* BaCoGa6 (P4/mmm): WC N(E) within ~0.4 eV of E_F 0.517 states/eV per atom
* orthorhombic Ca2Pd2Cu (Immm, No. 71), neutral Pd vacancy, supercell of 30 atoms: r²SCAN N(E) within ~0.4 eV of E_F 0.356 states/eV per atom
* cubic Au3Cu (Pm-3m, No. 221), substitutional Pd on the Cu site, 12.5% Pd substitution: r²SCAN N(E) within ~0.4 eV of E_F 0.277 states/eV per atom
* cubic HfV (Pm-3m, No. 221): PBEsol N(E) within ~0.4 eV of E_F 1.619 states/eV per atom, spin polarization near E_F -11.60 %, isotropic shear modulus μ (Hill approximation) 26.40 GPa, polycrystalline Young's modulus (Hill) 73.16 GPa, largest single-site spin moment (m_max) 1.393 μB, ΔE_mix vs. Im-3m V and Im-3m Hf 118.1 meV atom⁻¹
* La4GeP2 (Cmcm): r²SCAN N(E) within ~0.4 eV of E_F 0.653 states/eV per atom
* CuCr2O4 (Fd-3m): r²SCAN+rVV10 N(E) within ~0.4 eV of E_F 0.474 states/eV per atom, spin polarization near E_F 99.77 %, largest single-site spin moment (m_max) 2.458 μB; vs observed: CuCr2O4 (Fddd): ordered moment = 2.61 μB (for Cr, 2 K, neutron powder diffraction)
* tetragonal Co2PtNi (I4/mmm, No. 139), neutral Ni-on-Pt antisite defect, supercell of 36 atoms: r²SCAN+rVV10 N(E) within ~0.4 eV of E_F 0.813 states/eV per atom, spin polarization near E_F -65.83 %, total spin moment m_s of the cell 46.03 μB, largest single-site spin moment (m_max) 2.092 μB
* tetragonal MgLaPd2Ga (I-4m2, No. 119), neutral Ga-on-La antisite defect, supercell of 25 atoms: SCAN+rVV10 N(E) within ~0.4 eV of E_F 0.467 states/eV per atom
* orthorhombic TaNbNi2Si2 (Pmn21, No. 31): HSE06 N(E) within ~0.4 eV of E_F 0.396 states/eV per atom, isotropic shear modulus μ (Hill approximation) 96.41 GPa, polycrystalline Young's modulus (Hill) 254.0 GPa, ω_max(Γ) of the simulation cell 428.2 cm^-1, Hill-averaged Poisson ratio 0.318, longitudinal sound velocity v_l (polycrystalline) 6.212 km/s
* trigonal Pt3Ag2 (P-3m1, No. 164), substitutional Ir on the Pt site (next to 3 Ag and 9 Pt), 1 out of 21: LDA N(E) within ~0.4 eV of E_F 0.853 states/eV per atom
* trigonal Na2MoF6 (P-31m, No. 162), neutral interstitial Na, supercell of 27 atoms: PBEsol N(E) within ~0.4 eV of E_F 0.396 states/eV per atom, spin polarization near E_F 100 %, total spin moment m_s of the cell 7 μB, largest single-site spin moment (m_max) 1.432 μB
* tetragonal Hf4NbC4 (I4/m, No. 87), substitutional vanadium on the Nb site, 1 out of 4: r²SCAN (remark: doubtful) N(E) within ~0.4 eV of E_F 0.353 states/eV per atom, total spin moment m_s of the cell 1.607 μB, largest single-site spin moment (m_max) 1.548 μB
* Mg3ZrIr4 (P4/mmm), neutral Mg-on-Ir antisite, 32-atom cell: PBEsol N(E) within ~0.4 eV of E_F 0.328 states/eV per atom
* orthorhombic W2MoVS8 (Imm2, No. 44), substitutional As on the S site (site 3 of 4), 1 out of 16: GFN1-xTB (tight binding) N(E) within ~0.4 eV of E_F 0.610 states/eV per atom
* La8Si7Ge (Cm): HSE03 N(E) within ~0.4 eV of E_F 0.677 states/eV per atom, mixing energy relative to LaGe and LaSi in the Cmcm structure 2.366 meV atom⁻¹
* Ta2Si (I4/mcm), W substituting for Si, 1 in 8: MS-B86bl N(E) within ~0.4 eV of E_F 0.690 states/eV per atom
* triclinic Pt2Se3Te (P1, No. 1), neutral Pt vacancy (next to 3 Se and 3 Te), supercell of 36 atoms: HISS N(E) within ~0.4 eV of E_F 0.162 states/eV per atom
* HfTi5In6 (Immm), neutral In vacancy (next to 1 Hf, 4 In and 7 Ti), 36-atom cell: PBEsol N(E) within ~0.4 eV of E_F 0.909 states/eV per atom
* orthorhombic MgCuSb (Cmc21, No. 36), neutral Mg-on-Cu antisite defect, supercell of 24 atoms: HSE06 N(E) within ~0.4 eV of E_F 0.149 states/eV per atom
* trigonal BaGaP2O8 (P-3, No. 147), substitutional C on the P site, 1 out of 6: PBEsol N(E) within ~0.4 eV of E_F 0.662 states/eV per atom
* tetragonal HfPtNiZn (I-4m2, No. 119): SG4 N(E) within ~0.4 eV of E_F 0.478 states/eV per atom
* La2PdZn (P21/m), Mg substituting for Zn, 1 in 8: r²SCAN N(E) within ~0.4 eV of E_F 0.911 states/eV per atom
* cubic FeZrF6, neutral Fe vacancy, supercell of 32 atoms: r²SCAN (remark: doubtful: the run may have ended in a false, metastable or unconverged electronic or spin state) N(E) within ~0.4 eV of E_F 0.278 states/eV per atom, spin polarization near E_F -100 %
* tetragonal YZrCu4Si4 (P4/mmm, No. 123): r²SCAN N(E) within ~0.4 eV of E_F 0.207 states/eV per atom, isotropic shear modulus μ (Hill approximation) 80.59 GPa, polycrystalline Young's modulus (Hill) 202.5 GPa, second-order elastic constant C11 235.1 GPa, second-order elastic constant C12 65.39 GPa, second-order elastic constant C13 103.5 GPa